DFT results

* thiospinel CuTi2S4 (Fd-3m): r²SCAN+rVV10 largest atomic magnetic moment 0.30 Bohr magnetons, volume magnetization μ0M 0.07 T, abs(P(EF)) 53 %, FM stabilisation energy against the most favourable competing order 5 meV per magnetic atom
* Sn4Co8Y3 (P6_3mc): r²SCAN (remark: the magnetic order is undecided) largest atomic magnetic moment 1.98 Bohr magnetons, volume magnetization μ0M 0.00 T, abs(P(EF)) 0.00 %; vs experiment: saturation moment per atom = 0.1693 μB (polycrystal, 2 K, isothermal magnetisation)